Nb7C3N6 (P-31m) by r2SCAN → ΔEf -0.9 eV/atom
NiRh3 (Pm-3m), (1 1 0) facet by r2SCAN → surface energy per unit area 2.4 J m⁻²
HfTaN (P4/nmm) by r2SCAN → G-modulus 124 GPa, Young's modulus 317 GPa
AlWO4 (C2/m) by r2SCAN → V/N 10 Å³ per atom; vs observed: volume = 9.78 Å³/atom (diffraction)
Ta4S (P4/nmm) by r2SCAN+D4 → volumetric mass density 14.30 g/cm3, E_hull (compound itself excluded from the hull) 31 meV per atom, DOS at the Fermi level 0.63 per eV per atom
LaZnSbTe (P-3m1) by r2SCAN+rVV10 → magnetization M 0.0 Bohr magnetons per atom
LuAlTe3 (C2/m) by HSE06+D3 → magnetization M 0.0 Bohr magnetons per atom
CaCu6O8 (Fm-3m) by r2SCAN → volumetric mass density 4.75 g/cm3, E_hull (compound itself excluded from the hull) 78 meV per atom, cohesive energy 4.25 eV/atom, DOS at the Fermi level 0.16 per eV per atom
Ag3HfF7 (Cm) by r2SCAN+rVV10 → magnetization M 0.0 Bohr magnetons per atom
W4O13 (P1) by r2SCAN → largest atom-resolved magnetic moment 0.57 μB, spontaneous magnetization 0.00 T
MgRhVO4 (Imma) by SCAN → largest atom-resolved magnetic moment 1.50 μB, spontaneous magnetization 0.00 T, energy of the lowest non-ferromagnetic order relative to the ferromagnetic state -35 meV per magnetic atom
BiAsTe3 (P21/m) by r2SCAN+rVV10 → particle elongation (Gibbs–Wulff construction) 1.05, degree of flatness of the equilibrium particle shape 1.51, fractional area of the dominant set of symmetry-equivalent faces on the Wulff polyhedron 28 %, mean surface energy of the equilibrium morphology 0.30 J m⁻², E_form (5 nm NP) -0.001 eV/atom, equilibrium crystal shape (ECS) sphericity Ψ 0.92
Sc2PdGe6 (Cmce), point defect H_i by BEEF-vdW → binding energy of a single interstitial H atom -0.54 eV, relaxation volume Ω_rel of an interstitial hydrogen atom 3.0 Å^3, change in total magnetic moment of the cell on adding one H atom 0.00 μB
KBaHgSeSF (Pmmn) by r2SCAN+rVV10 → V/N 25 Å³ per atom
La3Sc2Al3O12 (Ia-3d) by r2SCAN → G-modulus 83 GPa, Young's modulus 211 GPa
Sr3Ru8O18 (C2/m), (0 0 1) facet by PET-MAD, on structures that it relaxed and DFT didn't (remark: on the O side of (001), next to O) → co-adsorption energy of neighbouring H2 fragments from a machine-learning interatomic potential at its own optimised geometries -0.51 eV